Relaxed structures from a DFT study of Fe on Ge's site in GeO2 (P3121)

They can include metastable forms and reference structures, such as a clean host or a free molecule. Learned potentials proposed many of the starting structures, and made any amorphous part.

A periodic cell (FeGe53O108, charge +2, atomic moments summing to 1.9 μB), relaxed in r2SCAN:
162
Lattice="7.4813 -4.3193 -11.3487 0 8.6387 -11.3487 7.4813 4.3193 11.3487" pbc="T T T"
O 8.023 2.681 -17.536
Ge 6.34 2.398 -17.014
O 5.745 3.974 -16.521
O 6.209 1.34 -15.611
O 8.664 5.644 -15.622
O 3.691 5.672 -15.601
Ge 7.243 -0.001 -15.13
Ge 4.725 4.333 -15.119
Ge 9.722 4.321 -15.142
O 8.691 2.974 -14.669
O 11.171 7.288 -14.66
O 6.179 7.34 -14.633
O 8.252 0.348 -13.718
O 5.726 4.71 -13.708
O 10.736 4.673 -13.742
Ge 8.878 1.933 -13.252
Ge 6.394 6.271 -13.253
Ge 11.358 6.245 -13.248
O 5.564 1.697 -12.759
O 3.03 6.027 -12.756
O 8.052 6.02 -12.743
O 8.057 2.614 -11.843
O 10.55 6.948 -11.844
O 5.546 6.96 -11.834
Ge 6.381 2.389 -11.36
Ge 3.918 6.564 -11.359
Ge 13.841 6.723 -11.358
Ge 8.88 6.713 -11.341
O 10.728 3.977 -10.875
O 8.228 8.277 -10.865
O 8.285 -0.401 -10.792
O 5.738 3.951 -10.848
O 3.238 8.207 -10.76
O 13.246 8.297 -10.85
O 8.798 -3.062 -9.97
O 6.197 1.323 -9.958
O 11.178 1.356 -9.966
O 3.687 5.615 -9.913
O 8.678 5.657 -9.942
O 13.711 5.696 -9.922
Ge 9.721 4.321 -9.462
Fe 2.283 8.637 -9.457
Ge 7.228 8.639 -9.457
Ge 12.208 8.639 -9.457
Ge 7.221 0.009 -9.417
Ge 4.755 4.276 -9.419
O 6.23 -1.376 -8.99
O 8.683 2.986 -8.973
O 6.17 7.317 -8.961
O 11.177 7.298 -8.98
O 3.693 2.967 -8.944
O 1.314 7.382 -8.94
O 3.244 9.07 -8.159
O 10.743 4.673 -8.064
O 8.23 9.001 -8.05
O 13.248 8.981 -8.065
O 8.256 0.366 -8.044
O 5.75 4.687 -8.027
Ge 6.36 -2.404 -7.556
Ge 8.884 1.944 -7.561
Ge 11.366 6.243 -7.574
Ge 6.405 6.256 -7.566
Ge 3.883 1.904 -7.541
Ge 1.415 6.199 -7.465
O 8.051 -2.627 -7.095
O 5.566 1.683 -7.075
O 10.555 1.689 -7.074
O 8.076 6.016 -7.085
O 13.046 6.017 -7.081
O 3.107 6.082 -7.085
O 5.554 -1.693 -6.161
O 10.511 -1.709 -6.156
O 3.068 2.626 -6.152
O 8.058 2.63 -6.159
O 13.046 2.622 -6.154
O 10.565 6.943 -6.165
O 5.591 6.973 -6.165
Ge 3.877 -1.925 -5.666
Ge 8.824 -1.93 -5.667
Ge 1.396 2.386 -5.661
Ge 6.384 2.396 -5.679
Ge 11.367 2.393 -5.671
Ge 8.891 6.704 -5.674
Ge 3.939 6.728 -5.64
O 3.252 -0.354 -5.174
O 8.216 -0.356 -5.192
O 0.768 3.97 -5.197
O 5.745 3.965 -5.197
O 10.738 3.96 -5.186
O 3.237 8.287 -5.22
O 8.254 8.272 -5.186
O 11.177 1.328 -4.272
O 6.181 1.355 -4.263
O 3.698 5.646 -4.276
O 8.687 5.654 -4.271
O 6.179 9.939 -4.28
O 1.21 1.347 -4.243
Ge 2.241 -0.001 -3.772
Ge 7.23 0.03 -3.774
Ge 12.206 -0.013 -3.795
Ge 4.754 4.32 -3.783
Ge 9.725 4.32 -3.783
Ge 7.229 8.61 -3.792
O 3.698 2.994 -3.288
O 8.687 2.987 -3.293
O 13.69 2.978 -3.3
O 6.18 7.286 -3.302
O 11.176 7.312 -3.292
O 8.663 11.635 -3.29
O 13.228 0.343 -2.394
O 8.257 0.367 -2.381
O 5.747 4.674 -2.37
O 10.74 4.678 -2.381
O 8.217 8.995 -2.375
O 3.241 0.351 -2.348
Ge 3.94 1.91 -1.925
Ge 8.892 1.935 -1.891
Ge 13.823 1.918 -1.898
Ge 6.384 6.243 -1.887
Ge 11.367 6.246 -1.895
Ge 8.824 10.569 -1.897
O 0.542 1.635 -1.375
O 5.593 1.666 -1.401
O 10.566 1.695 -1.4
O 3.068 6.012 -1.412
O 8.058 6.009 -1.405
O 5.553 10.331 -1.404
O 3.108 2.554 -0.479
O 8.078 2.623 -0.479
O 13.047 2.62 -0.483
O 10.555 6.949 -0.491
O 5.566 6.956 -0.49
O 8.051 11.264 -0.469
Ge 1.417 2.437 -0.099
Ge 6.406 2.384 0
Ge 11.366 2.396 0.01
Ge 3.884 6.736 -0.023
Ge 8.883 6.694 -0.004
O 5.748 3.951 0.46
O 10.742 3.965 0.497
O 8.254 8.272 0.477
O 6.172 1.324 1.397
O 11.178 1.343 1.417
O 8.685 5.654 1.409
Ge 9.722 4.318 1.897
Ge 4.755 4.363 1.854
Ge 7.219 8.63 1.851
O 3.685 3.027 2.349
O 8.678 2.984 2.378
O 6.195 7.316 2.393
O 8.285 9.038 3.226
O 5.742 4.686 3.282
O 10.731 4.662 3.308
Ge 8.88 1.926 3.776
Ge 3.917 2.075 3.794
Ge 6.381 6.249 3.795
O 5.546 1.68 4.268
O 10.55 1.691 4.28
O 8.057 6.024 4.279
O 8.051 2.619 5.178
Ge 6.393 2.369 5.688
O 5.723 3.93 6.14

A periodic cell (FeGe53O108, charge -1, atomic moments summing to 4.8 μB), relaxed in r2SCAN:
162
Lattice="7.4813 -4.3193 -11.3487 0 8.6387 -11.3487 7.4813 4.3193 11.3487" pbc="T T T"
O 8.037 2.572 -17.48
Ge 6.359 2.382 -17.018
O 5.719 3.951 -16.542
O 6.143 1.327 -15.615
O 3.675 5.65 -15.633
O 8.665 5.657 -15.62
Ge 7.193 0.001 -15.132
Ge 4.716 4.321 -15.138
Ge 9.697 4.32 -15.126
O 6.175 7.294 -14.656
O 8.648 2.997 -14.629
O 11.155 7.31 -14.63
O 8.204 0.374 -13.735
O 5.738 4.674 -13.744
O 10.71 4.684 -13.723
Ge 8.838 1.935 -13.232
Ge 6.359 6.244 -13.243
Ge 11.351 6.247 -13.232
O 3.064 6.004 -12.764
O 8.039 6.01 -12.759
O 5.528 1.701 -12.747
O 8.017 2.645 -11.837
O 5.559 6.937 -11.844
O 10.525 6.939 -11.832
Ge 8.848 6.707 -11.354
Ge 3.857 6.784 -11.367
Ge 8.812 -1.893 -11.328
Ge 6.346 2.4 -11.342
Ge 11.337 2.363 -11.333
O 8.184 -0.281 -10.91
O 10.71 3.937 -10.853
O 5.715 3.97 -10.873
O 3.23 8.332 -10.935
O 8.227 8.276 -10.858
O 13.201 8.257 -10.864
O 13.611 5.611 -9.953
O 3.676 5.689 -9.973
O 8.544 -2.884 -9.935
O 11.142 1.308 -9.931
O 6.144 1.355 -9.935
O 8.662 5.651 -9.949
Ge 7.197 0.015 -9.479
Ge 9.699 4.318 -9.458
Ge 4.694 4.356 -9.482
Fe 2.134 8.64 -9.458
Ge 7.21 8.64 -9.457
Ge 12.208 8.64 -9.458
O 6.129 -1.288 -8.961
O 3.661 3.014 -8.983
O 8.652 2.993 -8.966
O 1.064 7.205 -8.98
O 6.176 7.306 -8.973
O 11.157 7.316 -8.963
O 8.197 0.371 -8.063
O 5.714 4.687 -8.072
O 10.703 4.688 -8.053
O 8.228 9.004 -8.058
O 13.203 9.023 -8.052
O 3.23 8.949 -7.981
Ge 6.371 -2.366 -7.581
Ge 8.837 1.929 -7.568
Ge 3.855 1.959 -7.581
Ge 1.332 6.215 -7.587
Ge 6.335 6.253 -7.567
Ge 11.341 6.254 -7.564
O 8.033 -2.602 -7.071
O 5.524 1.709 -7.08
O 10.511 1.698 -7.075
O 3.005 5.951 -7.063
O 8.011 6.013 -7.074
O 13.008 6.009 -7.068
O 5.541 -1.688 -6.171
O 3.03 2.629 -6.17
O 8.02 2.63 -6.165
O 13.009 2.621 -6.167
O 5.507 6.931 -6.165
O 10.509 6.943 -6.165
O 10.546 -1.682 -6.149
Ge 3.87 -1.925 -5.682
Ge 8.873 -1.924 -5.676
Ge 1.357 2.386 -5.683
Ge 6.346 2.392 -5.674
Ge 11.338 2.383 -5.674
Ge 3.822 6.7 -5.697
Ge 8.835 6.709 -5.678
O 3.228 -0.363 -5.193
O 8.234 -0.356 -5.183
O 0.722 3.947 -5.181
O 5.713 3.957 -5.182
O 10.706 3.952 -5.185
O 3.228 8.27 -5.169
O 8.206 8.276 -5.187
O 1.166 1.325 -4.285
O 6.168 1.327 -4.276
O 11.149 1.329 -4.27
O 3.663 5.657 -4.272
O 8.655 5.651 -4.273
O 6.175 9.986 -4.258
Ge 2.215 0.002 -3.789
Ge 7.208 -0.007 -3.792
Ge 12.196 0.001 -3.777
Ge 4.693 4.32 -3.783
Ge 9.697 4.321 -3.783
Ge 7.208 8.648 -3.774
O 3.662 2.984 -3.293
O 8.654 2.991 -3.293
O 13.623 2.995 -3.299
O 6.168 7.314 -3.289
O 11.149 7.313 -3.296
O 8.665 11.622 -3.295
O 3.228 0.371 -2.397
O 8.207 0.366 -2.38
O 13.2 0.371 -2.374
O 5.715 4.684 -2.385
O 10.707 4.69 -2.382
O 8.235 8.996 -2.383
Ge 3.821 1.941 -1.868
Ge 8.835 1.933 -1.888
Ge 13.84 1.94 -1.896
Ge 6.346 6.249 -1.891
Ge 11.338 6.259 -1.892
Ge 8.873 10.565 -1.89
O 0.555 1.749 -1.434
O 5.506 1.709 -1.4
O 10.509 1.698 -1.4
O 3.03 6.012 -1.395
O 8.02 6.011 -1.4
O 5.54 10.328 -1.394
O 8.01 2.628 -0.491
O 13.007 2.632 -0.497
O 3.004 2.69 -0.502
O 5.524 6.931 -0.486
O 10.51 6.944 -0.49
O 8.032 11.244 -0.495
Ge 6.334 2.388 0.001
Ge 11.34 2.387 -0.002
Ge 8.837 6.713 0.003
Ge 6.371 11.008 0.015
O 5.712 3.955 0.505
O 10.702 3.953 0.486
O 8.196 8.271 0.496
O 6.176 1.336 1.408
O 11.156 1.326 1.397
O 8.652 5.649 1.401
Ge 4.694 4.285 1.916
Ge 9.699 4.324 1.892
Ge 7.197 8.627 1.914
O 3.675 2.953 2.408
O 8.662 2.991 2.384
O 6.143 7.287 2.37
O 5.716 4.671 3.306
O 10.711 4.704 3.286
O 8.186 8.922 3.344
Ge 3.857 1.857 3.801
Ge 8.849 1.935 3.788
Ge 6.345 6.242 3.776
O 5.559 1.703 4.279
O 10.526 1.701 4.266
O 8.017 5.996 4.272
O 8.039 2.63 5.194
Ge 6.359 2.396 5.677
O 5.736 3.966 6.177

A periodic cell (FeGe53O108, charge +1, atomic moments summing to 2.9 μB), relaxed in r2SCAN:
162
Lattice="7.4813 -4.3193 -11.3487 0 8.6387 -11.3487 7.4813 4.3193 11.3487" pbc="T T T"
O 8.041 2.615 -17.5
Ge 6.353 2.389 -17.011
O 5.744 3.965 -16.525
O 6.18 1.331 -15.611
O 8.667 5.645 -15.632
O 3.689 5.663 -15.609
Ge 7.226 0 -15.131
Ge 4.726 4.328 -15.123
Ge 9.714 4.319 -15.141
O 8.676 2.985 -14.654
O 11.17 7.295 -14.652
O 6.172 7.328 -14.636
O 8.238 0.361 -13.726
O 5.723 4.706 -13.712
O 10.724 4.678 -13.739
Ge 8.862 1.938 -13.242
Ge 11.356 6.245 -13.244
Ge 6.365 6.272 -13.236
O 5.554 1.703 -12.753
O 3.039 6.038 -12.727
O 8.032 6.025 -12.743
O 8.042 2.637 -11.842
O 10.54 6.944 -11.842
O 5.533 6.975 -11.825
Ge 6.368 2.404 -11.355
Ge 3.882 6.67 -11.326
Ge 8.868 6.71 -11.345
Ge 13.84 6.702 -11.343
O 8.246 -0.323 -10.855
O 5.729 3.971 -10.857
O 10.731 3.962 -10.861
O 8.229 8.277 -10.863
O 3.208 8.291 -10.822
O 13.235 8.276 -10.848
O 8.82 -2.966 -10.027
O 11.166 1.328 -9.955
O 6.178 1.347 -9.947
O 3.689 5.66 -9.907
O 8.676 5.654 -9.944
O 13.697 5.666 -9.917
Ge 9.719 4.322 -9.457
Fe 2.221 8.637 -9.456
Ge 7.226 8.638 -9.457
Ge 12.205 8.638 -9.457
Ge 7.219 0.024 -9.449
Ge 4.739 4.311 -9.436
O 6.216 -1.348 -8.995
O 3.684 2.992 -8.958
O 8.679 2.988 -8.97
O 6.172 7.316 -8.961
O 11.172 7.302 -8.971
O 1.337 7.284 -8.883
O 8.243 0.366 -8.056
O 10.733 4.679 -8.055
O 3.211 8.984 -8.093
O 8.23 9 -8.052
O 13.236 9 -8.066
O 5.75 4.687 -8.042
Ge 6.359 -2.384 -7.569
Ge 3.875 1.924 -7.56
Ge 8.874 1.938 -7.564
Ge 11.361 6.247 -7.566
Ge 6.389 6.255 -7.564
Ge 1.411 6.151 -7.469
O 8.042 -2.624 -7.098
O 5.552 1.696 -7.077
O 10.545 1.688 -7.075
O 8.06 6.019 -7.078
O 13.039 6.019 -7.077
O 3.092 5.972 -7.029
O 5.548 -1.687 -6.167
O 10.521 -1.721 -6.186
O 3.051 2.623 -6.163
O 8.051 2.625 -6.162
O 13.036 2.615 -6.159
O 10.552 6.947 -6.161
O 5.572 6.961 -6.162
Ge 3.874 -1.927 -5.669
Ge 8.842 -1.935 -5.681
Ge 1.38 2.38 -5.671
Ge 6.376 2.394 -5.679
Ge 11.36 2.387 -5.672
Ge 8.879 6.708 -5.67
Ge 3.916 6.706 -5.639
O 3.241 -0.36 -5.176
O 8.224 -0.366 -5.191
O 0.755 3.958 -5.189
O 5.75 3.967 -5.194
O 10.731 3.956 -5.186
O 3.238 8.272 -5.207
O 8.242 8.275 -5.182
O 1.194 1.334 -4.258
O 6.181 1.341 -4.272
O 11.169 1.325 -4.272
O 8.681 5.653 -4.269
O 6.172 9.949 -4.277
O 3.708 5.66 -4.239
Ge 2.233 0 -3.772
Ge 7.224 0.013 -3.781
Ge 12.208 -0.009 -3.79
Ge 4.754 4.319 -3.782
Ge 9.721 4.319 -3.783
Ge 7.224 8.626 -3.784
O 3.708 2.979 -3.324
O 8.681 2.986 -3.295
O 13.662 2.988 -3.301
O 6.181 7.298 -3.292
O 11.169 7.314 -3.292
O 8.666 11.632 -3.281
O 3.24 0.365 -2.359
O 8.243 0.363 -2.383
O 13.227 0.354 -2.389
O 5.752 4.671 -2.371
O 10.732 4.682 -2.38
O 8.225 9.004 -2.374
Ge 3.917 1.931 -1.925
Ge 8.879 1.93 -1.894
Ge 13.836 1.93 -1.901
Ge 6.377 6.244 -1.886
Ge 11.36 6.251 -1.893
Ge 8.842 10.573 -1.883
O 0.56 1.702 -1.411
O 5.572 1.676 -1.402
O 10.552 1.691 -1.403
O 3.052 6.014 -1.401
O 8.051 6.012 -1.402
O 5.548 10.324 -1.397
O 8.061 2.619 -0.486
O 13.039 2.618 -0.486
O 3.092 2.663 -0.533
O 5.553 6.941 -0.487
O 10.545 6.95 -0.489
O 8.042 11.261 -0.465
Ge 1.411 2.485 -0.093
Ge 6.389 2.384 -0.001
Ge 11.361 2.39 0.002
Ge 3.875 6.714 -0.005
Ge 8.874 6.7 -0.001
O 5.748 3.951 0.477
O 10.732 3.959 0.489
O 8.241 8.271 0.491
O 6.172 1.323 1.397
O 11.172 1.336 1.407
O 8.679 5.651 1.406
Ge 4.739 4.327 1.871
Ge 9.719 4.316 1.892
Ge 7.218 8.613 1.884
O 3.687 2.98 2.343
O 8.675 2.985 2.379
O 6.177 7.29 2.383
O 5.731 4.666 3.291
O 10.731 4.675 3.295
O 8.246 8.96 3.291
Ge 8.868 1.928 3.78
Ge 3.882 1.967 3.761
Ge 6.368 6.233 3.79
O 5.532 1.663 4.261
O 10.54 1.694 4.278
O 8.042 6 4.278
O 8.032 2.613 5.179
Ge 6.364 2.366 5.672
O 5.722 3.932 6.147

A periodic cell (FeGe23O48, charge +2, net moment 2 μB), relaxed in HSE06 with forces of up to 0.20 eV/Å left:
72
Lattice="-4.9875 -8.6387 0 -9.9751 0 0 0 0 -11.3487" pbc="T T T"
O -9.244 -4.731 -10.875
O -1.755 -0.37 -10.835
O -4.183 -4.78 -10.743
O -6.735 -0.473 -10.718
O -13.609 -7.423 -9.986
O -8.781 -7.332 -9.97
O -6.265 -3.081 -9.967
O -11.209 -2.933 -9.967
Ge -10.216 -4.27 -9.523
Fe -7.672 -0.003 -9.459
Ge -2.763 0 -9.458
Ge -5.229 -4.369 -9.392
O -6.221 -5.707 -8.948
O -11.256 -5.555 -8.946
O -3.787 -1.313 -8.95
O -8.625 -1.218 -8.928
O -11.72 -8.166 -8.204
O -9.169 -3.858 -8.174
O -6.749 -8.267 -8.078
O -4.259 -3.909 -8.038
Ge -3.619 -2.361 -7.565
Ge -6.135 -6.738 -7.538
Ge -11.072 -6.54 -7.547
Ge -8.581 -2.419 -7.456
O -9.468 -6.911 -7.066
O -1.975 -2.608 -7.06
O -4.477 -6.938 -7.046
O -6.926 -2.541 -7.045
O -11.987 -6.067 -6.182
O -6.984 -6.037 -6.194
O -9.496 -1.65 -6.232
O -4.448 -1.694 -6.183
Ge -8.615 -6.273 -5.657
Ge -3.665 -6.278 -5.651
Ge -1.168 -1.926 -5.679
Ge -6.067 -1.937 -5.623
O -9.266 -4.725 -5.207
O -6.74 -0.402 -5.171
O -1.769 -0.385 -5.168
O -4.243 -4.729 -5.135
O -13.74 -7.332 -4.276
O -8.777 -7.33 -4.292
O -11.236 -2.986 -4.305
O -6.257 -3.023 -4.285
Ge -7.744 -8.636 -3.785
Ge -10.225 -4.304 -3.805
Ge -5.237 -4.331 -3.76
Ge -7.723 0 -3.783
O -6.245 -5.65 -3.258
O -11.242 -5.616 -3.283
O -8.747 -1.31 -3.289
O -3.782 -1.309 -3.281
O -11.728 -8.234 -2.396
O -6.759 -8.249 -2.4
O -9.233 -3.909 -2.429
O -4.28 -3.908 -2.358
Ge -11.054 -6.701 -1.944
Ge -6.152 -6.711 -1.885
Ge -8.65 -2.363 -1.914
Ge -3.625 -2.361 -1.911
O -9.434 -6.943 -1.386
O -6.997 -2.579 -1.382
O -1.996 -2.602 -1.369
O -4.506 -6.989 -1.333
O -11.912 -6.097 -0.521
O -6.962 -6.034 -0.502
O -9.462 -1.702 -0.518
O -4.481 -1.714 -0.508
Ge -3.591 -6.22 -0.108
Ge -8.608 -6.279 -0.003
Ge -6.08 -2.099 -0.021
Ge -1.145 -1.901 -0.027

A periodic cell (FeGe23O48, net moment 4 μB), relaxed in HSE06:
72
Lattice="-4.9875 -8.6387 0 -9.9751 0 0 0 0 -11.3487" pbc="T T T"
Ge -11.105 -1.969 -11.334
O -4.222 -4.655 -10.867
O -6.893 -0.442 -10.924
O -9.217 -4.739 -10.825
O -1.73 -0.423 -10.816
O -8.751 -7.343 -9.985
O -13.582 -7.181 -9.962
O -6.248 -3.002 -9.976
O -11.199 -3.012 -9.942
Ge -5.21 -4.295 -9.474
Fe -7.785 -0.002 -9.457
Ge -2.735 0.001 -9.458
Ge -10.199 -4.343 -9.441
O -6.209 -5.627 -8.974
O -8.591 -1.462 -8.952
O -11.237 -5.637 -8.941
O -3.758 -1.299 -8.934
O -6.723 -8.212 -8.097
O -4.229 -3.898 -8.09
O -11.881 -8.198 -7.992
O -9.212 -3.984 -8.048
Ge -6.118 -6.668 -7.58
Ge -3.616 -2.363 -7.561
Ge -11.166 -6.678 -7.546
Ge -8.561 -2.462 -7.524
O -1.971 -2.589 -7.057
O -9.524 -6.962 -7.037
O -4.494 -6.902 -7.025
O -6.932 -2.679 -6.983
O -11.985 -5.97 -6.181
O -7.008 -6.027 -6.231
O -9.445 -1.738 -6.209
O -4.459 -1.717 -6.179
Ge -8.637 -6.29 -5.697
Ge -3.64 -6.251 -5.656
Ge -11.089 -1.947 -5.685
Ge -6.092 -1.953 -5.642
O -9.23 -4.74 -5.182
O -6.726 -0.413 -5.154
O -1.72 -0.408 -5.157
O -4.265 -4.718 -5.135
O -13.733 -7.332 -4.295
O -8.73 -7.34 -4.31
O -11.238 -3.011 -4.314
O -6.24 -2.985 -4.248
Ge -7.701 -8.636 -3.785
Ge -10.225 -4.328 -3.816
Ge -7.721 0 -3.784
Ge -5.236 -4.308 -3.75
O -11.227 -5.653 -3.32
O -6.246 -5.627 -3.251
O -8.741 -1.308 -3.272
O -3.737 -1.299 -3.262
O -11.715 -8.225 -2.414
O -6.71 -8.226 -2.41
O -9.255 -3.919 -2.43
O -4.242 -3.894 -2.384
Ge -11.08 -6.685 -1.925
Ge -6.101 -6.69 -1.88
Ge -8.626 -2.388 -1.909
Ge -3.647 -2.345 -1.871
O -9.446 -6.921 -1.389
O -4.457 -6.903 -1.355
O -6.995 -2.671 -1.386
O -2.019 -2.611 -1.334
O -11.919 -5.963 -0.582
O -6.96 -6.051 -0.508
O -9.48 -1.738 -0.539
O -4.535 -1.669 -0.534
Ge -8.605 -6.275 -0.006
Ge -3.574 -6.179 -0.04
Ge -6.176 -1.96 -0.022

A periodic cell (FeGe23O48, charge -1, net moment 5 μB), relaxed in HSE06:
72
Lattice="-4.9875 -8.6387 0 -9.9751 0 0 0 0 -11.3487" pbc="T T T"
Ge -3.665 -6.224 -11.337
Ge -11.08 -1.999 -11.32
O -4.274 -4.644 -10.9
O -6.73 -0.354 -10.928
O -9.221 -4.745 -10.798
O -1.719 -0.451 -10.824
O -8.708 -7.342 -9.983
O -13.864 -7.223 -9.979
O -11.257 -3.085 -9.972
O -6.245 -2.948 -9.994
Fe -12.795 -8.637 -9.458
Ge -7.682 -8.637 -9.458
Ge -5.235 -4.262 -9.501
Ge -10.222 -4.372 -9.413
O -11.229 -5.689 -8.922
O -6.269 -5.55 -8.942
O -8.871 -1.417 -8.937
O -3.716 -1.295 -8.932
O -6.704 -8.185 -8.094
O -4.234 -3.89 -8.117
O -11.72 -8.28 -7.987
O -9.262 -3.993 -8.013
Ge -6.091 -6.638 -7.596
Ge -8.648 -2.413 -7.578
Ge -3.62 -2.366 -7.567
Ge -11.101 -6.763 -7.541
O -4.463 -6.886 -7.054
O -9.437 -6.925 -7.033
O -7.001 -2.653 -7.038
O -1.989 -2.609 -7.025
O -11.928 -6.024 -6.174
O -6.945 -6.026 -6.2
O -4.495 -1.724 -6.205
O -9.449 -1.785 -6.145
Ge -13.571 -6.261 -5.683
Ge -8.584 -6.264 -5.681
Ge -11.093 -1.979 -5.654
Ge -6.144 -1.952 -5.706
O -4.224 -4.724 -5.164
O -9.2 -4.739 -5.125
O -6.734 -0.418 -5.145
O -1.727 -0.432 -5.149
O -13.738 -7.337 -4.318
O -8.714 -7.331 -4.305
O -11.244 -3.043 -4.283
O -6.244 -3.002 -4.313
Ge -10.207 -4.339 -3.766
Ge -5.22 -4.301 -3.8
Ge -7.732 0 -3.784
Ge -2.717 -0.001 -3.784
O -11.229 -5.64 -3.254
O -6.255 -5.599 -3.286
O -8.748 -1.305 -3.253
O -3.722 -1.313 -3.266
O -11.727 -8.22 -2.419
O -6.72 -8.206 -2.417
O -9.215 -3.914 -2.4
O -4.217 -3.9 -2.438
Ge -11.135 -6.688 -1.859
Ge -6.108 -6.661 -1.912
Ge -8.585 -2.377 -1.884
Ge -3.598 -2.376 -1.886
O -9.485 -6.915 -1.359
O -4.464 -6.855 -1.42
O -6.943 -2.614 -1.391
O -1.959 -2.617 -1.365
O -11.993 -5.985 -0.528
O -6.979 -6.03 -0.542
O -9.454 -1.749 -0.515
O -4.451 -1.711 -0.536
Ge -8.611 -6.271 0.001
Ge -6.115 -1.872 -0.026

A periodic cell (FeGe23O48, charge -2), relaxed in HSE06:
72
Lattice="-4.9875 -8.6387 0 -9.9751 0 0 0 0 -11.3487" pbc="T T T"
Ge -11.104 -2.065 -11.278
Ge -6.215 -1.709 -11.271
O -4.282 -4.484 -10.982
O -6.843 -0.192 -10.887
O -9.22 -4.764 -10.775
O -1.704 -0.495 -10.8
O -8.683 -7.352 -9.992
O -13.911 -7.018 -10.027
O -11.262 -3.155 -9.931
O -6.251 -2.869 -9.944
Ge -5.225 -4.196 -9.545
Ge -2.675 -0.001 -9.454
Fe -13.012 -8.538 -9.397
Ge -10.217 -4.442 -9.364
O -6.267 -5.485 -8.976
O -8.764 -1.583 -8.98
O -11.21 -5.793 -8.937
O -3.696 -1.284 -8.908
O -6.664 -8.152 -8.12
O -4.213 -3.884 -8.141
O -9.266 -4.093 -7.952
O -11.75 -8.47 -7.93
Ge -11.134 -6.934 -7.589
Ge -6.08 -6.584 -7.644
Ge -8.577 -2.501 -7.592
Ge -3.607 -2.372 -7.558
O -4.467 -6.86 -7.078
O -9.454 -7.015 -7.044
O -6.966 -2.797 -6.954
O -1.974 -2.617 -7.023
O -11.914 -6.079 -6.224
O -6.96 -6.03 -6.243
O -4.47 -1.734 -6.188
O -9.399 -1.85 -6.148
Ge -13.547 -6.272 -5.707
Ge -8.598 -6.303 -5.726
Ge -11.043 -2.006 -5.665
Ge -6.128 -1.955 -5.702
O -9.173 -4.772 -5.139
O -4.193 -4.74 -5.145
O -1.691 -0.467 -5.141
O -6.71 -0.43 -5.116
O -13.749 -7.367 -4.357
O -8.68 -7.357 -4.331
O -11.22 -3.068 -4.291
O -6.2 -2.968 -4.275
Ge -10.174 -4.359 -3.783
Ge -5.204 -4.295 -3.794
Ge -7.737 -0.007 -3.78
Ge -2.693 -0.025 -3.786
O -11.184 -5.677 -3.299
O -6.28 -5.575 -3.312
O -8.757 -1.301 -3.233
O -3.714 -1.306 -3.231
O -11.746 -8.202 -2.413
O -6.688 -8.198 -2.43
O -9.185 -3.921 -2.416
O -4.235 -3.876 -2.416
Ge -11.138 -6.675 -1.862
Ge -6.1 -6.638 -1.94
Ge -8.582 -2.379 -1.863
Ge -3.681 -2.341 -1.813
O -4.439 -6.736 -1.499
O -9.49 -6.918 -1.359
O -6.961 -2.556 -1.313
O -2.042 -2.629 -1.303
O -6.982 -6.035 -0.563
O -11.988 -5.843 -0.61
O -9.509 -1.786 -0.526
O -4.542 -1.599 -0.515
Ge -8.609 -6.275 -0.003
Ge -3.656 -6.087 -0.046

A periodic cell (FeGe23O48, charge -2, net moment 4 μB), relaxed in HSE06 with forces of up to 0.14 eV/Å left:
72
Lattice="-4.9875 -8.6387 0 -9.9751 0 0 0 0 -11.3487" pbc="T T T"
Ge -8.618 -6.274 -11.342
Ge -3.729 -6.218 -11.304
Ge -11.057 -2.055 -11.283
O -4.32 -4.591 -10.957
O -6.664 -0.201 -11.008
O -9.224 -4.76 -10.762
O -1.696 -0.495 -10.823
O -8.657 -7.35 -9.985
O -14.056 -7.155 -9.953
O -11.302 -3.174 -9.972
O -6.23 -2.84 -9.991
Ge -7.626 -8.634 -9.457
Ge -5.255 -4.196 -9.545
Fe -12.835 -8.596 -9.444
Ge -10.24 -4.427 -9.368
O -9.01 -1.496 -9
O -11.212 -5.784 -8.912
O -6.316 -5.448 -8.936
O -3.668 -1.274 -8.915
O -4.227 -3.874 -8.159
O -6.661 -8.141 -8.104
O -9.305 -4.038 -7.957
O -11.649 -8.414 -7.893
Ge -6.053 -6.581 -7.641
Ge -8.692 -2.412 -7.63
Ge -3.621 -2.364 -7.569
Ge -11.079 -6.873 -7.527
O -4.431 -6.836 -7.091
O -7.044 -2.675 -7.061
O -9.394 -6.928 -7.026
O -2.004 -2.635 -6.995
O -11.89 -6.051 -6.17
O -6.902 -6.016 -6.209
O -4.517 -1.727 -6.223
O -9.443 -1.814 -6.136
Ge -6.181 -1.937 -5.763
Ge -13.54 -6.259 -5.702
Ge -8.542 -6.258 -5.686
Ge -11.078 -2.013 -5.64
O -4.194 -4.724 -5.172
O -9.172 -4.756 -5.085
O -1.711 -0.461 -5.143
O -6.736 -0.423 -5.125
O -13.764 -7.353 -4.354
O -6.241 -2.994 -4.359
O -8.673 -7.331 -4.308
O -11.234 -3.08 -4.268
Ge -5.216 -4.283 -3.832
Ge -7.758 -0.004 -3.788
Ge -2.697 -0.013 -3.784
Ge -10.195 -4.37 -3.732
O -6.267 -5.572 -3.313
O -3.688 -1.328 -3.259
O -11.225 -5.654 -3.202
O -8.768 -1.306 -3.238
O -4.212 -3.895 -2.467
O -11.751 -8.217 -2.433
O -6.699 -8.194 -2.426
O -9.185 -3.922 -2.385
Ge -6.108 -6.635 -1.937
Ge -8.563 -2.38 -1.87
Ge -3.58 -2.392 -1.87
Ge -11.181 -6.71 -1.794
O -4.464 -6.804 -1.457
O -6.921 -2.581 -1.375
O -9.516 -6.923 -1.332
O -1.944 -2.648 -1.346
O -7.002 -6.012 -0.577
O -12.045 -5.972 -0.495
O -9.449 -1.778 -0.506
O -4.428 -1.7 -0.54
Ge -6.111 -1.747 -0.025
